DFT results

| Crystal | Symmetry | Case | Theory | Remark | Result | experiment |
|---|---|---|---|---|---|---|
| La3Ni2Sn3 | Cmcm | - | r²SCAN+rVV10 | - | calculated band gap 0.00 eV | - |
| elpasolite-type F6H8InN2Na | - | - | r2SCAN meta-GGA | - | formation energy -1.60 eV per atom | - |
| Be4KP3 | P4/mmm | - | r2SCAN meta-GGA | - | shear modulus 40 GPa; Young's modulus 97 GPa | - |
| La2O4Zn | Pnma | - | r²SCAN+rVV10, with faces that a learned potential relaxed and DFT didn't | - | formation energy of a 5 nm particle, from slabs that a learned potential relaxed and DFT didn't -2.963 eV per atom | - |
| Ba2N5W2 | C2/m | neutral N-site vacancy (VN), N-rich | r2SCAN meta-GGA | - | formation energy 2.08 eV | - |
| As3SbTe6 | P2_1/m | interstitial H (H_i) | the study of a defect in HSE06 (with r²SCAN+rVV10's lattice and size correction) | - | defect's donor level by HSE06, below the conduction-band bottom 0.37 eV; defect's acceptor level by HSE06, above the valence-band top 0.37 eV; defect's deepest level by HSE06, from the nearer band edge 0.37 eV; formation energy of interstitial H⁺ at the valence-band top, from H2 gas, by HSE06 0.95 eV | - |
| Ta3C | R-3m | - | DFT (PBEsol) | - | shear modulus 52 GPa; Young's modulus 147 GPa | - |
| Al5La3O12 garnet | - | interstitial Mg (Mg_i) | the study of a defect (r²SCAN, against HSE06's band edges, with one trapped carrier's self-interaction removed) | - | defect's formation energy in mid-gap, under the growth that favours it 0.42 eV; interstitial's formation energy in mid-gap, from its element -0.55 eV | - |
| Al3NZr5 | P6_3/mcm | pH: 7 | a Pourbaix diagram (r²SCAN, with tabulated energies of ions and oxides) | - | driving force to decompose in water at pH 7 and 1.23 V 8.07 eV per atom; share of its atoms other than O and H that dissolve or leave as gas at pH 7 and 1.23 V 11 %; volume of the solids with oxygen that it turns into at pH 7 and 1.23 V, over its own 1.9 | - |
| CoTh3Te2 | C2/m | (10-1) surface, no spin | r2SCAN meta-GGA | - | surface energy 0.79 J/m² | - |
| MoO3 | Pbcn | - | HSE06 hybrid DFT | - | net magnetic moment 0.00 μB per atom | - |
| hexagonal Ge2Sb2Te5 | P-3m1 | - | vdW-DF-cx | - | density 6.47 g/cm³; energy above competing phases 2 meV/atom | density = 6.441 g/cm³ (trigonal, X-ray density) |
| Ba3O9W2 | R-3c | - | G0W0 from r²SCAN (with r²SCAN's spin-orbit coupling added) | - | calculated excess of the least direct gap over the band gap by G0W0 with spin-orbit coupling 0.04 eV | - |
| Ge3SbTe6 (1 0 -2) surface | P2_1/m | - | r²SCAN+rVV10 | - | work function 4.63 eV | - |
| HgNa2O2 | I4/mmm | - | r2SCAN meta-GGA | - | density 6.06 g/cm³; energy above competing phases -143 meV/atom; cohesive energy 2.87 eV/atom | - |
| CaGeF6 | Fm-3m | (100) surface | band alignment in G0W0 (on r²SCAN's bands) | - | ionisation energy by G0W0 13.29 eV; electron affinity by G0W0 at the most stable face 1.42 eV | - |
| C3NTi4 | Pm-3m | neutral N-site vacancy (VN) | r2SCAN meta-GGA | - | change of the net moment by a vacancy 0.00 μB | - |
| ZnInAsTe | R3m | (01-12) surface | r²SCAN+rVV10 | may be polar | surface energy 0.76 J/m² | - |
| N3NaSi2 | Cmc2_1 | - | r2SCAN meta-GGA | - | volume 10.5 Å³ per atom | volume = 10.59 Å³/atom (293 K, diffraction) |
| Be2Zr | P6/mmm | - | r2SCAN meta-GGA | - | elongation of the equilibrium shape 1; flatness of the equilibrium shape 1.26; mean surface energy of the equilibrium shape 1.94 J/m²; formation energy of a 5 nm particle 0.032 eV per atom; sphericity of the equilibrium shape 0.91; share of the equilibrium shape on {0001} 1.3 % | - |
| GeSb2Se4 | R3m | - | HSE06+D3 | - | calculated band gap 0.29 eV | - |
| CaHf3N4 | P63/mmc | neutral N vacancy | r2SCAN meta-GGA | - | change of the net moment by a vacancy 0.00 μB | - |
| beta-NaO3V | Pnma | - | r²SCAN+rVV10 | - | volume 13.3 Å³ per atom | volume = 13.85 Å³/atom (diffraction) |
| FeO56Pt15Sc16 | R-3m | - | r2SCAN meta-GGA | - | formation energy -2.17 eV per atom | - |
| α-AgO3V | - | - | a fit to the RPA's screening (on r²SCAN's bands) | - | inverse range of the screening 1.32 Å⁻¹ | - |
| Ca3FeAlZr2SiO12 | I-42d | element: Fe | PBEsol+U+V | - | mean U by linear response 5.97 eV; mean V to the ligands by linear response 1.38 eV; d share of the valence-band top by PBEsol+U+V 11 % | - |
| ordered KTe0.5Se1.5 | P2_1/c | - | r²SCAN+rVV10 | - | net magnetic moment 0.00 μB per atom | - |
| Y2CS | R-3m | - | HSE06 hybrid DFT | - | formation energy -1.46 eV per atom | - |
| AlDyO3 perovskite | - | - | r2SCAN meta-GGA | - | elongation of the equilibrium shape 1.07; flatness of the equilibrium shape 1.01; share of the equilibrium shape on its main form of face 52 %; mean surface energy of the equilibrium shape 1.73 J/m²; formation energy of a 5 nm particle -3.531 eV per atom; sphericity of the equilibrium shape 0.938 | - |
| Rb3GdBr6 | C2/c | - | r²SCAN+U ΔSCF, scaled to measurement | - | estimated energy of Ce³⁺'s lowest 4f-5d absorption 3.42 eV | - |
| Bi2In4S9 | P2_1/m | - | HSE06+D3 | - | net magnetic moment 0.00 μB per atom | - |
| ordered Cd0.8Zn0.2O | R3m | - | HSEsol | - | formation energy -1.10 eV per atom | - |